Calculated properties

Within PBE, intermetallic Y$_{4}$FePb$_{12}$ [Im$\bar{3}$m, no. 229] is found to have a cell length a of 9.928 Å.
Within MACE-MPA-0 (machine-learned potential), MoFe2Al [I4/mmm] (+0.75% biaxial strain in the (001) plane) (remark: doubtful) is found to have an E$_{strain}$ of 1.087 meV per atom and a mean in-plane stress σ$_{∥}$ (positive = tensile) of 1.849 GPa.
Within PBE, Bi1 Ga4 Sb3 [P$\bar{4}$m2, no. 115] (remark: without LO-TO splitting) is found to have a highest phonon wavenumber at q = 0 (without LO–TO splitting) of 207 1/cm.
Within HSE06, cubic perovskite lead metastannate is found to have a calculated E$_{g}$ of 2.51 eV. In experiments on PbSnO3 (Fd-3m), the band gap is 2.8 eV (powder, UV-vis diffuse reflectance).
A sheet of hafnium molybdenum sulfide HfMoS$_{4}$ was studied in BLYP (remark: doubtful: it includes the strain energy of another functional's geometry), where its E$_{form}$ equals -1.05 eV atom⁻¹.
Ag2CuSn [P21/m] (+0.5% uniaxial strain along [001]) was studied in PBEsol, where its distance from Cu to its farthest first-shell neighbor equals 3.041 Å and its mean strain normal to the load axis equals -0.205 %.
intermetallic TaMnRhAl [F$\bar{4}$3m, no. 216] was studied in PET-OMat-S (machine-learned potential), where its E$_{form}$ equals -0.57 eV atom⁻¹.
C1 Co2 Fe1 Sn1 [P4/mmm, no. 123] (under +3.38% shear between [001] and [110]) was studied in LDA, where its electronic DOS in a window of about ±0.2 eV centered on the Fermi energy equals 0.864 states/eV per atom and its maximum local spin moment equals 0.000 μB.
Within r²SCAN, niobium metal is found to have an electronic DOS in a window of about ±0.2 eV centered on the Fermi energy of 1.458 states/eV per atom and a mean magnitude of the group velocity on the Fermi surface of 5.809 10⁵ m/s.
Within LDA, hexagonal close-packed nickel (uniaxial strain ε = -1.6% along [1$\bar{1}$00]) is found to have an atomic volume of 10.0 Å3/atom. Experimentally, unstrained Ni (Fm-3m) has a volume of 10.94 Å³/atom (293 K, diffraction).
Within MACE-MPA-0 (machine-learned potential), Ba3 Ge1 Se4 [Pm$\bar{3}$m, no. 221] is found to have a min. optical phonon freq. at Γ (imag. as negative) of -163.2 1/cm.
As1 Ge1 Pt1 [F$\bar{4}$3m, no. 216] was studied in LDA, where its elastic modulus C$_{44}$ equals 22.73 GPa, its Hill-averaged Poisson ratio equals 0.411, its polycrystalline longitudinal sound velocity equals 4.131 km s⁻¹, its transverse acoustic velocity v$_{T}$ in polycrystalline form equals 1.604 km s⁻¹ and its Debye temperature from elastic constants equals 206.6 K.